Computed values

Formula	Space group	Case	Method	Remark	Result	experiment
Zn3SSe2	P3m1	under uniaxial strain of -0.5% in the [1-100] direction	HSE06@PBE	-	calculated min. direct gap 2.470 eV	-
ZrTa2W3C6	Cm	-	DFT-PBE	-	E_f -0.29 eV/atom	-
AlB4N4P	Cm	at 2.5 GPa	rev-vdW-DF2	-	CBM effective mass 0.42 m₀	-
MoS2	-	isolated sheet, uniaxial Δa/a0 = +3%, with a the shortest lattice vector	DFT-PBE	-	ionization potential 5.88 eV	-
K2LaScTe4	C2/m	-	MACE-MPA-0+D3(BJ) (machine-learned potential)	-	lowest optical phonon frequency at Γ (imaginary shown as negative) 59.07 cm^-1	-
rock-salt ZrN	Fm-3m	under uniaxial strain of -1.6% in the [001] direction	SevenNet-l3i5 (machine-learned potential)	-	volume 12.2 Å^3/atom	unstrained ZrN (Fm-3m): volume 11.99 Å³/atom (diffraction)
V4Co7Ge6	Im-3m	-	MACE-MPA-0 (machine-learned potential)	without LO-TO splitting	highest phonon wavenumber at q = 0 (without LO–TO splitting) 289 cm^-1	-
Ru4GeSi	P-6m2	at 6 GPa	DFT-PBEsol	-	average DOS within approximately ±0.2 eV of the Fermi level 1.398 states/eV per atom	-
Ge2SiC	P3m1	+3% (0001) biaxial strain, out-of-plane dimension fixed	DFT-PBE	doubtful	average DOS within approximately ±0.2 eV of the Fermi level 0.109 states/eV per atom	-
ZrTa6C7	R-3m	pressure: 16 GPa	DFT-PBEsol	-	calculated energy gap 0.00 eV	-
MnO	R-3m	under uniaxial strain of +1% in the [11-20] direction	rigid-ion Morse (force field)	-	volume 11.0 Å^3/atom	unstrained MnO (Fm-3m): volume 10.97 Å³/atom (diffraction)
ScNbInC	P-6m2	-	DFT (LDA)	-	average DOS within approximately ±0.2 eV of the Fermi level 0.401 states/eV per atom	-
CuBiTe2	P3m1	-	SevenNet-l3i5 (machine-learned potential)	-	volume 33.1 Å^3/atom	-
In5GaTe6	-	isolated sheet	DFT-r2SCAN	-	ionization potential 5.64 eV	-
ZnMn2Se4	Fd-3m	-	DFT-PBEsol	-	average DOS within approximately ±0.4 eV of the Fermi level 0.557 states/eV per atom; electron spin polarization in an energy window around EF 18.11 %; maximum local spin moment 3.531 μ_B	-
SMoO6	P42_12	-	MACE-MPA-0 (machine-learned potential)	without LO-TO splitting	highest phonon wavenumber at q = 0 (without LO–TO splitting) 1200 cm^-1	-
InGaSe2	P-6m2	-	PET-OMAD-S+D3(BJ) (machine-learned potential)	-	volume 25.0 Å^3/atom	-
PtFe3	P4/mmm	-	DFT-PBEsol	-	calculated energy gap 0.00 eV	-
Sr2CaMoO6	Fm-3m	at 8 GPa	DFT-PBE	-	calculated energy gap 2.19 eV	Sr2CaMoO6 (P21/c) at ambient pressure: optical gap 2.7 eV (at room temperature, from the onset of optical absorption)
La2MnHfO6	P4/mmm	pressure: 1.5 GPa	PBE+U	-	net spin moment 0.46 μB/atom	-
SnSi3CGe3	Amm2	-	SCAN	doubtful: it includes the strain energy of another functional's geometry	E_f 0.45 eV/atom	-
MgSiO3	C2/m	+4.5% (001) biaxial strain	DFT-PBEsol	doubtful	harmonic mean of the directional hole effective masses 3.040 m₀	-
SnReS4	P-6m2	-	r²SCAN+rVV10	-	average DOS within approximately ±0.2 eV of the Fermi level 0.333 states/eV per atom	-
NaLaZr2O6	I-42m	-	DFT-PBEsol	-	harmonic mean of the directional hole effective masses 1.248 m₀	-